DFT results

1. AlGaCr4C2 in P-6m2, no. 187, (0001) biaxial strain, ε = -0.5%: rSCAN DOS near E_F (about ±0.2 eV) 0.746 states/eV per atom
2. WO3 in P1, no. 1: rSCAN calculated bandgap energy 3.16 eV [expt.: WO3 (monoclinic, P21/c): band gap = 2.61 eV (powder, UV-vis diffuse reflectance)]
3. Al2CuNi in P4/mmm, no. 123, (100) biaxial strain, ε = -0.5%: MACE-MPA-0 (machine-learned potential) softest optical mode frequency at q = 0 (negative if unstable) 135.0 cm-1
4. La2Au2GeIn in P3m1, no. 156, +3% axial strain along [1-100] at fixed cross-section: r²SCAN nearest-neighbor distance averaged over all atoms 2.901 Å, shortest Au–neighbor distance in the first coordination shell 2.757 Å, longest Au–X distance (X = first-shell neighbor) 2.812 Å